Calculated properties

CoPt8 in I4/mmm, at 10 GPa; r2SCAN; average volume per atom 14 Å³ per atom
MnCo2Al in Fm-3m, +2.4% (111) biaxial strain; PBEsol; average volume per atom 12 Å³ per atom
Bi3InS6 in R3m, +4.5% (0001) biaxial strain; HSE06+D3(BJ); average volume per atom 25 Å³ per atom
WSi5C6 in C222; PET-OMat-S (machine-learned potential); average volume per atom 11 Å³ per atom
LuTaGe4 in Amm2; PET-OMAD-S (machine-learned potential); average volume per atom 18 Å³ per atom
SnS2 in Pna2_1; LDA; average volume per atom 25 Å³ per atom
Nb2WB6 in R-3m; PBEsol; average volume per atom 9 Å³ per atom
ScInBiO2 in I4mm, +2.4% (001) biaxial strain; HSE06; average volume per atom 19 Å³ per atom
SrAg2Ga in R-3m, +1.6% uniaxial deformation along [1-100]; PBEsol; average volume per atom 24 Å³ per atom
Se in C2/m, at p = 4 GPa; HSE06+D3(BJ); average volume per atom 22 Å³ per atom; vs experimental value: Se (P21/c) at ambient pressure: volume 30.13 Å³/atom (diffraction)
Ga4S4TeSe in Imm2; PET-OMAD-S+D3(BJ) (machine-learned potential); average volume per atom 23 Å³ per atom
ordered Cd0.8Mg0.2S in R3m; PBEsol; average volume per atom 24 Å³ per atom
Ga3AlPAs3 in Pmm2; r2SCAN; average volume per atom 22 Å³ per atom
AlTe in R-3m, started as C2/m; r2SCAN+D3(BJ); average volume per atom 31 Å³ per atom
VPtSi in Pnma; r2SCAN (remark: not the ground state); average volume per atom 14 Å³ per atom
HfRu4Zn2Ge in P4/mmm; r2SCAN; average volume per atom 14 Å³ per atom